Compound & Space group & System & experimental value & Functional & Remark & Result \\
\hline
ordered Zr₀.₅Hf₀.₅C & No. 123 & - & - & PET-OMAD-S (machine-learned potential) & without LO-TO splitting & highest optical phonon frequency at Γ 548 cm⁻¹ \\
CsCl-type MgPd & No. 221 & under biaxial strain of +2% in the (001) plane & unstrained MgPd (Pm-3m): volume 15.19 Å³/atom (diffraction) & DFT-r2SCAN & - & volume 15.8 Å³/atom \\
zinc-blende ZnS & - & under biaxial strain of -1.5% in the (001) plane & unstrained ZnS (F-43m): volume 19.84 Å³/atom (diffraction) & PET-OMat-S (machine-learned potential) & - & volume 19.9 Å³/atom \\
LaAgAl2 & P4/nmm & - & - & PET-OMAD-S (machine-learned potential) & - & ΔEf -0.21 eV per atom \\
BaSn2Sb2 & P-3m1 & - & - & PET-MAD-S 1.6 (machine-learned potential) & - & ΔEf -0.43 eV per atom \\
TiSiC₂ & No. 160 & - & - & DFT-PBEsol & - & compression modulus 190 GPa \\
GaBP₂ & No. 160 & - & - & PET-OMAD-S (machine-learned potential) & without LO-TO splitting & highest optical phonon frequency at Γ 706 cm⁻¹ \\
MgHgSe2 & P3m1 & - & - & HSE06+D3(BJ) & - & theoretical Eg 1.15 eV \\
magnesium orthogermanate (Mg₂GeO₄) & No. 227 & +2.25% biaxial strain in (001), no Poisson relaxation & - & DFT-PBEsol & doubtful & hole conductivity effective mass (directional harmonic mean) 0.884 m₀ \\
NiAs-type PtSn & - & pressurized to 4 GPa & - & optB88-vdW & - & lowest optical phonon frequency at Γ (imaginary shown as negative) 73.08 cm⁻¹ \\
KNa3O2 & Pn-3m & - & - & PET-OMAD-S (machine-learned potential) & - & isotropic aggregate VS 2.036 km s⁻¹; elastic Debye temperature θD 270.4 K \\
rock-salt PbSe & Fm-3m & at 6 GPa & PbSe (Fm-3m) at ambient pressure: volume 28.71 Å³/atom (diffraction) & PET-OMAD-S (machine-learned potential) & - & volume 25.7 Å³/atom \\
Li₂AuSn & No. 216 & pressurized to 8 GPa & - & DFT-PBEsol & - & average DOS within approximately ±0.2 eV of the Fermi level 0.228 states/eV per atom; mean carrier speed at the Fermi energy 11.21 10⁵ m/s; Voigt–Reuss–Hill shear modulus 33.31 GPa; isotropic Young's modulus in the Voigt–Reuss–Hill (VRH) scheme 90.29 GPa; c11 120.1 GPa; c12 95.93 GPa \\
NbRuPtIr & No. 99 & - & - & DFT (LDA) & - & ΔEf -0.20 eV per atom \\
half-Heusler LiAlSi & - & pressurized to 2.5 GPa & - & DFT-PBEsol & without LO-TO splitting & highest optical phonon frequency at Γ 392 cm⁻¹ \\
cubic titanium(IV) carbide & - & pressurized to 9 GPa & - & DFT (LDA) & without LO-TO splitting & highest optical phonon frequency at Γ 584 cm⁻¹ \\